Computed values

Within r²SCAN+rVV10, Mg2SnGeP4 (I-4) is found to have an atomic volume of 23.3 Å^3/atom.
ScMn6Si6 (P6/mmm) was studied in r²SCAN, where its atomic volume equals 13.0 Å^3/atom.
Within HSEsol, M'-lutetium orthotantalate is found to have an atomic volume of 11.6 Å^3/atom. Experimentally, it has a volume of 11.92 Å³/atom (diffraction).
Within HSE06+D3, CdGa4P4S (R3m) is found to have an atomic volume of 20.5 Å^3/atom.